* pyrochlore Pt2In2O7: DFT (r2SCAN) net moment 0.00 μB/atom
* PdAlSn [F-43m]: DFT (r2SCAN) net moment 0.00 μB/atom
* Eu2SiS4 [P2_1/m]: r2SCAN+rVV10 net moment 2.00 μB/atom
* CsIO4 [Pnma]: DFT (r2SCAN) net moment 0.00 μB/atom
* KAlS2 [Cmc2_1]: HSEsol net moment 0.00 μB/atom
* BePdF6 [C2]: DFT (r2SCAN) net moment 0.00 μB/atom
* W2Mn3B5 [Amm2]: DFT (r2SCAN) net moment 0.75 μB/atom
* FeCoRuGe [F-43m]: DFT (r2SCAN) net moment 1.25 μB/atom; vs expt.: saturation moment per atom 1.25 μB (5 K, isothermal magnetisation)
* Ba2Mn2Bi2O [P6_3/mmc]: DFT (r2SCAN) net moment 0.00 μB/atom
* Cs3RbBr4 [Pm-3m]: HSEsol net moment 0.00 μB/atom
* Rb2GeO3 [P-1]: r2SCAN+U net moment 0.00 μB/atom
* W16O43Cl10 [P2]: DFT (r2SCAN) net moment 0.00 μB/atom
* AgAu2InI6 [I-4]: DFT (PBE) net moment 0.00 μB/atom
* Mn2O2(SeO4) [C2]: DFT (r2SCAN) net moment 0.00 μB/atom
* PtSe2Br6 [P-1]: rev-vdW-DF2 net moment 0.00 μB/atom
* Bi3O3(OH)F2 [P1]: DFT (r2SCAN) net moment 0.00 μB/atom
* KBS2 [C2/m]: r2SCAN+rVV10 net moment 0.00 μB/atom
* MgZn2P2 [I4_1/acd]: HSEsol net moment 0.00 μB/atom
* LiNi2MnO4 [P1]: PBE+U net moment 0.50 μB/atom
* ZrTi2N4 [Pnma]: DFT (r2SCAN) net moment 0.00 μB/atom
* K2FeAuF6 [Fm-3m]: r2SCAN+U net moment 0.00 μB/atom
* Sr(OH)F·H2O [Pmc2_1]: r2SCAN+rVV10 net moment 0.00 μB/atom
* Mn4Rh2PdAu [Immm]: DFT (r2SCAN) net moment 0.00 μB/atom
* CsYMnS3 [Cmcm]: r2SCAN+rVV10 net moment 0.00 μB/atom